crystal  symmetry  case  functional  remark  total magnetic moment per atom [μB per atom]  observed
CsEuS2  P63/mmc  -  r2SCAN  -  1.50  -
Ti4WCu3  P4/mmm  -  PBEsol  doubtful  0.23  -
NiIr3Co4  C222  -  r2SCAN+rVV10  -  1.18  -
hexagonal Gd2O3  -  under +2.25% shear between [1-100] and [0001]  PBEsol+SOC  -  2.78  -
Cu2NiCo  P4/mmm  -  r2SCAN-L  -  0.60  -
InNbCu4  F-43m  -  optB88-vdW  doubtful: a missing or small moment may come from starting with too little spin, or none  0.00  -
MnIn2S2Se2  P1  -  HSE06  -  0.71  -
Zr2VS2Se4  P3m1  -  LDA  -  0.12  -
Fe2Co3Ge  P-3m1  under uniaxial strain of -3% in the [0001] direction, other dimensions fixed  MS-PBEl  -  1.76  -
CrIr3  Pm-3m  -  AM05  -  0.27  -
NiCu  Pmma  lattice fixed to that of PtCu  HSE12  -  0.51  -
V2NiPd5  I4/mmm  -  PBEsol+SOC  -  0.30  -
IrRh5Ni3  P31m  -  HSE06  -  0.33  -
Fr2RhF5  P4/mmm  ε_biax = -3% in the (001) plane, all other strains zero  r2SCAN+D3(BJ)  -  0.00  -
Co7Al  Fm-3m  -  PBEsol+SOC  -  1.26  -
Mn2CoSn  F-43m  -  AM05  doubtful: the run may have ended in a false, metastable or unconverged electronic or spin state  1.95  saturation moment per atom = 0.745 μB (polycrystal, 5 K, SQUID)